DFT results

Within SevenNet-0 (machine-learned potential), PbSnO3 (lead metastannate) [I4/mcm] is found to have a volume of 14 Å3/atom. In the lab, PbSnO3 (Fd-3m) shows a volume of 15.39 Å³/atom (diffraction).
Within HSE06, Sn4CuAu2 [R-3m] is found to have a formation energy per atom of -0.1 eV atom⁻¹.
Al5Cu2 [R-3m] (+0.8% (0001) biaxial strain) was studied in PBEsol, where its DOS within ~0.2 eV of EF equals 0.347 states/eV per atom, its energy difference ΔE with respect to the unstrained lattice equals 0.992 meV per atom and its avg. in-plane stress (+ = tension) equals 1.384 GPa.
Within WC, K2TeI2Br2 [Pmmn] is found to have a conduction-band effective mass of 0.57 m_0.
Within r2SCAN, CrFe5Al4 [P4/mmm] (remark: doubtful: the cell isn't fully relaxed) is found to have a net spin moment of 0.2 μB/atom.
Within HSE06+D3(BJ), C10H4Br2N4S4 [P21/c] (remark: without LO-TO splitting) is found to have a highest Γ-point phonon frequency of 3248 cm^-1.
C4H12I4N2 [P-1] was studied in TASK, where its directionally averaged hole effective mass (harmonic mean) equals 1.490 m_0.
Within PBEsol, a sheet of Na2BrI (on the lattice of Ag2BrI) (remark: doubtful) is found to have a CBM depth below vacuum of 2.8 eV.
Cr2HfC2 [R-3m] was studied in MACE-MPA-0 (machine-learned potential), where its lowest Γ-point phonon frequency excluding acoustic modes (imaginary reported as negative) equals 153.7 cm^-1.
Within r2SCAN, Pd2Pb [P63/mmc] is found to have a volume of 18 Å3/atom.
Ga4In3P4As3 [R3m] ((0001) biaxial strain, ε∥ = -4.5%, ε⊥ = 0) was studied in HSE06, where its average nearest-neighbor distance ⟨dNN⟩ equals 2.393 Å, its minimum distance from Ga to its nearest neighbors equals 2.326 Å and its maximum distance from Ga to its first-shell neighbors equals 2.421 Å.
Within PBEsol, CuRhMg2O6 [R3] (+3% axial strain in the [11-20] direction) is found to have a volume of 10 Å3/atom.
Within LDA, Ru4Pd5 [I4/mmm] is found to have a calculated band-gap energy of 0.0 eV.
RhNiP [P4/nmm] was studied in r2SCAN, where its volume equals 12 Å3/atom.
Within N12, Cu3Ni6Ru4Co2 [C2/m] (-1.5% axial strain in the [010] direction) is found to have a DOS within ~0.4 eV of EF of 1.241 states/eV per atom, a spin polarization P close to the Fermi level of -6.44 % and a largest single-site spin moment (m_max) of 0.592 μB.
Within PBEsol, V4Si2CN [P-3m1] is found to have a volume of 11 Å3/atom.